Simulation summary

| crystal | symmetry | system | experiment | theory | remark | result |
|---|---|---|---|---|---|---|
| TiSiC2 | P6_3mc, #186 | - | - | PBE | - | lattice constant a 3.193 Å; lattice constant c 10.73 Å; density 3.506 g/cm³; mean distance to the nearest neighbour 1.940 Å |
| Hf3Ge3N8 | R-3m | - | - | PBE | without LO-TO splitting | top optical phonon 757 cm-1 |
| Ba2SnTiO6 | Pmm2, #25 | - | - | PBE | - | density 6.336 g/cm³; mean distance to the nearest neighbour 2.155 Å; lattice constant a 4.110 Å; lattice constant b 8.165 Å; lattice constant c 4.195 Å; mean distance from the Ba site to its 8 nearest neighbours 2.893 Å |
| GeSi2N4 | P21/m | - | - | PBE | - | computed smallest direct gap 4.036 eV |
| Mg2Hg3Zn3S8 | P3m1, #156 | -1% biaxial strain in the (0001) plane | - | HSE06@PBE | - | computed smallest direct gap 1.244 eV |
| CsB2C6 | Amm2, #38 | +1.6% uniaxial strain along [010] | - | PET-OMat-S (machine-learned potential) | - | volume 16.0 Å³/atom |
| CaZn2NSb | Pmmm, #47 | at 4.5 GPa | - | PBE | - | density of states within about 0.2 eV of the Fermi level 0.271 states/eV per atom |
| Ti4Cr4CN7 | Amm2, #38 | - | - | MACE-MPA-0 (machine-learned potential) | without LO-TO splitting | top optical phonon 511 cm-1 |
| EuMg2Bi2 | P-3m1, #164 | - | - | PBEsol | doubtful | density of states within about 0.2 eV of the Fermi level 0.348 states/eV per atom; spin polarisation near the Fermi level 88.77 % |
| vanadium(IV) selenide | - | isolated sheet, on the lattice of NbSe2 | - | r²SCAN | - | largest spin moment on one atom 1.330 μB |
| HfTi3Si4 | Pm, #6 | - | - | PET-OMAD-S (machine-learned potential) | - | volume 15.1 Å³/atom |
| simple cubic elemental bismuth | - | - | Bi (R-3m): longitudinal speed of sound 2.18 km/s (plate (bulk) velocity), transverse speed of sound 1.1 km/s (293 K, isotropic solid), Debye temperature 116 K (298 K) | PET-OMAD-S (machine-learned potential) | - | longitudinal speed of sound in a polycrystal 2.669 km/s; transverse speed of sound in a polycrystal 1.414 km/s; elastic Debye temperature 146.2 K |
| SrC2N2S2 | C2/c | -3% biaxial strain in the (001) plane, other dimensions held | - | r²SCAN | doubtful | mean electron mass 1.40 m_e |
| hafnium(IV) telluride | P-3m1, #164 | +1% biaxial strain in the (0001) plane | - | PBE+rVV10L | - | density of states within about 0.2 eV of the Fermi level 0.264 states/eV per atom; mean Fermi velocity 4.370 10⁵ m/s; energy relative to the unstrained cell 1.363 meV/atom; mean in-plane stress, positive in tension 0.764 GPa |
| Sr2HfZrO6 | I4/m, #87 | - | - | PBEsol | doubtful | hole mass (harmonic mean over directions) 2.295 m_e |
| Na2O | Pn-3m | - | Na2O (Fm-3m): volume 14.25 Å³/atom (diffraction) | r²SCAN | - | volume 20.7 Å³/atom |